1. MoV2 (Fd-3m): PET-OMAD-S (machine-learned potential) volume 13.8 Å³/atom
2. Pb2SiSe4 (P21/c), +3% axial strain in the [001] direction: DFT-r2SCAN volume 30.1 Å³/atom; vs experiment: unstrained Pb2SiSe4 (P21/c): volume = 27.97 Å³/atom (diffraction)
3. ordered Zr0.75Ti0.25Se2 (I-42m): DFT-PBEsol volume 23.1 Å³/atom
4. Pb3Zn3S2Se4 (P4mm): WC volume 23.5 Å³/atom